Simulation summary

When the (010) surface of ZnSiS3 (Cc) (11.1 Å film) is calculated with GGA-PBEsol, the surface energy per unit area is 0.51 J/m^2.
When a sheet of SnBiSbTe4 (R3m) (2 layers) is calculated with RPBE (remark: doubtful), the E_vac − E_VBM is 4.51 eV.
When an As-on-Si substitution (AsSi) in cubic Co3NiSi8 (No. 221) (site fraction 1/16) is calculated with LDA, the electronic density of states near the Fermi level (within about 0.4 eV) is 0.261 states/eV per atom.
When orthorhombic Cd2SnO4 is calculated with optB88-vdW, the calculated direct gap Eg,dir is 0.315 eV.
When the tetragonal GeO2 (001) surface (slab thickness = 4.3 Å) is calculated with r²SCAN, the ⟨dNN⟩ is 1.778 angstrom, the extent of the slab's atomic coordinates along the surface normal is 3.173 angstrom and the closest atom–atom distance is 1.758 angstrom.
We ran GGA-PBE on the trigonal Co2NiSi6 (11-20) surface (No. 164) (slab thickness = 7.6 Å) and found that its ⟨dNN⟩ is 2.319 angstrom, its extent of the slab's atomic coordinates along the surface normal is 5.867 angstrom and its closest atom–atom distance is 2.283 angstrom.
When the orthorhombic YSc2N3 (001) surface (No. 71) (slab thickness = 9.8 Å) is calculated with GGA-PBE, the E_vac − E_VBM is 3.60 eV.
When a neutral missing O atom (VO) (site 3 of 3) in orthorhombic KLaTi2O6 (No. 38) (periodic cell with 30 atoms) is calculated with GGA-PBE, the maximum site-projected spin moment is 0.008 μ_B.
When tetragonal H4Pb2CuO4BrCl (No. 99) is calculated with PBE+U, the net magnetic moment μ is 0.08 μB/atom.
We ran GGA-PBE on a neutral missing Ga atom (VGa) in GaP (P-rich limit, 32-atom supercell) and found that its defect formation energy is 3.49 eV.
In the lab, Fe (Fm-3m) shows a volume of 11.89 Å³/atom (diffraction). We ran SevenNet-0 (machine-learned potential) on fcc Fe (No. 225) and found that its average volume per atom is 10.7 Å3/atom.
When a sheet of SnO is calculated with r²SCAN (remark: doubtful: it relaxed to a cell whose proportions differ from the given one's by over 8%), the E_vac − E_VBM is 5.67 eV.
When a neutral N vacancy (site 3 of 4) in Ge3Si3N8 (Imm2) (28-atom cell, from the pure elements) is calculated with r²SCAN (remark: doubtful: it includes the strain energy of another functional's geometry), the defect formation energy is 4.65 eV.
We ran GGA-PBE on monoclinic Mn2P2As3Br2Cl (No. 8) and found that its electronic density of states near the Fermi level (within about 0.4 eV) is 0.226 states/eV per atom, its spin polarization near the Fermi level is 22.25 % and its maximum site-projected spin moment is 3.907 μ_B.
We ran GGA-PBE on the orthorhombic BaPb (010) surface (No. 63) (slab thickness = 12.9 Å) and found that its vacuum work function is 2.07 eV.
We ran WC on the orthorhombic Ga3AsN2 (110) surface (No. 36) (slab thickness = 10.3 Å) and found that its EA is 4.23 eV.
When a freestanding sheet of GeSe is calculated with GGA-PBE, the E_vac − E_VBM is 4.29 eV.
We ran GGA-PBE on a neutral missing Fe atom (VFe) in tetragonal Pt3Fe (No. 123) (periodic cell with 32 atoms) and found that its electronic density of states near the Fermi level (within about 0.4 eV) is 0.956 states/eV per atom, its spin polarization near the Fermi level is -2.33 %, its net spin magnetic moment per cell is 4.348 μ_B and its maximum site-projected spin moment is 3.368 μ_B.
We ran PBE+D3(BJ) on a P-on-Se substitution (PSe) (site 3 of 5) in trigonal Pt3TeSe5 (No. 156) (site fraction 1/20) and found that its substitution energy is 0.40 eV.
We ran GGA-PBEsol on a neutral missing N atom (VN) (next to 6 Mo) in hexagonal TiMo3N4 (No. 194) (periodic cell with 32 atoms) and found that its mean outward displacement of first-shell atoms from the defect site is 0.035 angstrom and its greatest distance moved by any host atom is 0.037 angstrom.
We ran GGA-PBEsol on a neutral N-on-C antisite defect (NC) in rhombohedral Ti5CN4 (No. 166) (periodic cell with 40 atoms) and found that its electronic density of states near the Fermi level (within about 0.4 eV) is 0.383 states/eV per atom.
We ran r²SCAN+D3(BJ) on a neutral missing S atom (VS) (site 1 of 3) in trigonal Mo2S3Se (No. 164) (periodic cell with 36 atoms) and found that its mean outward displacement of first-shell atoms from the defect site is -0.003 angstrom and its greatest distance moved by any host atom is 0.091 angstrom.
We ran PET-OMat-S (machine-learned potential) on a neutral missing As atom (VAs) in orthorhombic InGaPAs (No. 24) (32 atoms per supercell, pure elements as reference) and found that its defect formation energy is 2.38 eV.
We ran GGA-PBE on a neutral missing Ga atom (VGa) (site 1 of 3) in monoclinic Ga3AlO6 (No. 8) (30 atoms per supercell, pure elements as reference) and found that its defect formation energy is 9.01 eV.